DFT results

When Pb3SSe2 (Immm) is calculated with HSE06, the theoretical direct band gap is 0.873 eV. When titanium(IV) oxide (P42/nmc) (using the ZrO2 cell parameters) is calculated with PBEsol (remark: without LO-TO splitting), the highest-frequency Γ mode without LO–TO splitting is 562 1/cm. In experiments on unstrained TiO2 (rutile, P42/mnm), the highest zone-centre phonon is 826 cm⁻¹ (B2g, highest Raman-active mode). We ran PW91 on Pd4Co2Si3 (Amm2) (in the ferromagnetic phase) (remark: doubtful: it includes the strain energy of another functional's geometry) and found that its E_form is -0.49 eV per atom. We ran r²SCANh on ScGaO3 (Pnma) and found that its theoretical direct band gap is 5.667 eV. When B2 HfCo (Pm-3m) is calculated with WC (remark: not the ground state), the mean atomic volume is 15.3 Å³ per atom. As measured, it has a volume of 15.84 Å³/atom (diffraction). We ran PBEsol on Ti2CoCuSn2 (P3m1) and found that its E_form is -0.36 eV per atom. When RuCuAl2 (P4/mmm) (ε_biax = -3% in the (100) plane) is calculated with PET-OMat-S (machine-learned potential) (remark: without LO-TO splitting), the highest-frequency Γ mode without LO–TO splitting is 447 1/cm. When Sn2SeTe (Pmn21) (on the lattice of Ge2SeTe) is calculated with r²SCAN+rVV10, the mean distance to the closest neighbouring atom is 2.805 Å and the mean Sn-site bond distance (CN = 3) is 2.825 Å. When an isolated sheet of ordered AlSe0.5S0.5 (+2% in-plane biaxial strain) is calculated with HSE06@PBE, the theoretical direct band gap is 3.475 eV. When InAl2N3 (Cc) (ε_biax = +0.75% in the (010) plane) is calculated with PBEsol, the directionally averaged hole effective mass (harmonic mean) is 0.689 m_e, the strain energy per atom is 1.291 meV atom⁻¹ and the ⟨σ∥⟩ (tension positive) is 2.435 GPa. We ran MACE-MPA-0 (machine-learned potential) on iron monosilicide (P213) (using the RuSi cell parameters) and found that its GH is 68.05 GPa, its E_VRH is 129.0 GPa, its elastic constant C11 is 115.9 GPa, its elastic constant C12 is 0.42 GPa, its elastic constant C44 is 75.93 GPa and its Poisson's ratio (Voigt–Reuss–Hill average) is -0.052. Experiment gives unstrained FeSi (P213) a shear modulus of 116.5 GPa (ultrasonic interferometry with synchrotron X-rays), a Young's modulus of 312 GPa (polycrystal, 273 K, flexural resonance), a C11 of 316.7 GPa (single crystal, 300 K), a C12 of 113 GPa (single crystal, 300 K) and a C44 of 125.2 GPa (single crystal, 300 K). We ran HSE06@PBE on HfSnO4 (P-4m2) and found that its theoretical VBM–CBM gap is 3.15 eV. We ran PBE on Cr5B3 (I4/mcm) (uniaxial [001] strain of -2.4%) and found that its lattice parameter along the a axis is 5.466 Å, its length of lattice vector c is 9.701 Å, its crystal density is 6.700 g/cm3, its mean distance to the closest neighbouring atom is 2.084 Å, its shortest center-to-vertex distance in the Cr coordination polyhedron is 2.143 Å and its longest Cr–X distance (X = first-shell neighbor) is 2.474 Å. Experiment gives unstrained Cr5B3 (Cr5B3 type, I4/mcm) a = 5.46 Å. When ZnY6SiN8 (Pm) is calculated with PBEsol (remark: doubtful), the directionally averaged hole effective mass (harmonic mean) is 0.615 m_e. When ZnBi2GeO6 (R3) is calculated with PBE, the electron band mass is 0.96 m_e. We ran PET-OMat-S (machine-learned potential) on ordered PtNiGe0.5Si1.5 (P4mm) (ε_biax = +2% in the (001) plane) and found that its strain energy per atom is 6.730 meV atom⁻¹ and its ⟨σ∥⟩ (tension positive) is 3.889 GPa. When sodium orthothiostannate (P-421c) (uniaxial [110] strain of +2%) is calculated with PBEsol+D3(BJ), the theoretical VBM–CBM gap is 1.97 eV. When unstrained Na4SnS4 (tetragonal, second modification) is measured, the band gap is 3.25 eV. When ScGa2PO7 (Cm) (uniaxial [010] strain of +1.5%) is calculated with GW (G₀W₀@PBEsol), the theoretical VBM–CBM gap is 6.45 eV. We ran PBE on B2 NiMn (Pm-3m) and found that its N(EF) is 0.811 states/eV per atom, its mean Fermi velocity ⟨vF⟩ is 3.402 10⁵ m/s, its spin polarization near EF is -65.94 % and its largest local spin magnetic moment μ_spin is 3.429 μ_B. When 6H-SiC (P63mc) is calculated with RPBE, the mean atomic volume is 10.6 Å³ per atom. Measurements on it find a volume of 10.36 Å³/atom (6-layer polytype, diffraction). When rutile tantalum(IV) oxide is calculated with PBEsol, the near-Fermi-level density of states (DOS, window half-width ≈ 0.2 eV) is 0.411 states/eV per atom. When NbRu (P63/mmc) is calculated with LDA, the near-Fermi-level density of states (DOS, window half-width ≈ 0.2 eV) is 0.756 states/eV per atom and the mean Fermi velocity ⟨vF⟩ is 5.070 10⁵ m/s. When ordered Hg0.5Cd0.5S0.5Te0.5 (P3m1) is calculated with PBEsol, the mean atomic volume is 29.6 Å³ per atom. We ran PBE+D3(BJ) on HgClI (P-4m2) (+3% shear deformation between [100] and [001]) and found that its mean distance to the closest neighbouring atom is 2.668 Å, its shortest center-to-vertex distance in the Hg coordination polyhedron is 2.514 Å and its longest Hg–X distance (X = first-shell neighbor) is 2.858 Å.